Within PET-OMat-S (machine-learned potential), SrMg$_{2}$V$_{2}$O$_{8}$ [R3m] is found to have a volume per atom of 13.0 A^3/atom. Measurements on PbSe (Fm-3m) find a volume of 28.71 Å³/atom (diffraction). rock-salt lead selenide [Fm$\bar{3}$m] was studied in DFT (PBEsol), where its volume per atom equals 28.4 A^3/atom. Ca$_{2}$In$_{2}$S$_{5}$ [P$\bar{3}$m1] was studied in PET-OMAD-S+D3(BJ) (machine-learned potential), where its volume per atom equals 23.6 A^3/atom. Cs$_{2}$CuAgCrTe$_{4}$ [Cm] was studied in HSE12s, where its volume per atom equals 31.9 A^3/atom.